brannerite-type ZnV2O6 (C2/m); r2SCAN; modulus of rigidity: 37 GPa; Young's modulus E: 93 GPa
NaNi2CoO6 (I41/amd); r²SCAN+U+rVV10; mean atomic volume: 10.0 Å³/atom
orthorhombic SrGeN2 (P2_12_12_1, orthorhombic); PBEsol; modulus of rigidity: 58 GPa; Young's modulus E: 150 GPa
CaAg2O4 (I41/a); HSE06; calculated minimum direct band gap: 2.60 eV
orthorhombic tantalum mercury selenide Ta4HgSe (Pmma, orthorhombic); r²SCAN+rVV10; modulus of rigidity: 56 GPa; Young's modulus E: 146 GPa
LiNbCu2 (I-4); r2SCAN; enthalpy of formation: 0.13 eV/atom
orthorhombic selenious anhydride (SeO2) (Pna2_1, orthorhombic); r²SCAN+rVV10; bulk modulus K: 23 GPa
SrLa7Cr4Ru4O24 (Pm); r2SCAN (remark: the magnetic order is undecided); highest magnetic moment on any atom: 2.33 μB; net magnetization: 0.12 T; magnitude of the spin polarization at the Fermi level: 100 %; energy gain of the FM state over the most stable alternative spin configuration: -29 meV per magnetic atom
HfCo2 (P63/mmc), (10-12) surface; r2SCAN; γ_surf: 2.39 J/m^2
cubic Au2In2SeF6 (Fd-3m, cubic); Pollmann-Büttner model on r²SCAN, with the ions' screening; direct excitonic binding energy corrected for screening by lattice polarization: 0.1108 eV; phonon-screened direct exciton radius: 7.8 Å
orthorhombic Zr-Ir-Pt-Au compound Zr4IrPt3Au4(011) (Amm2, orthorhombic); LDA; γ_surf: 1.98 J/m^2
orthorhombic K-Ni-In compound KNiIn4(112) (Cmcm, orthorhombic), spin-paired calculation; r2SCAN; γ_surf: 0.56 J/m^2
trigonal AlSi3C3N(10-10) (P3m1, trigonal); r2SCAN (remark: may be polar); γ_surf: 3.19 J/m^2
monoclinic Cs2SiTe3 (C2/m, monoclinic); HSE06; calculated band gap: 1.82 eV
YFe4B (P6/mmm); r2SCAN; magnetic moment per atom: 1.40 μB/atom
2H-copper scandium oxide (P6_3/mmc, hexagonal); r2SCAN; mean atomic volume: 12.7 Å³/atom [observed: volume = 12.79 Å³/atom (250 K, diffraction)]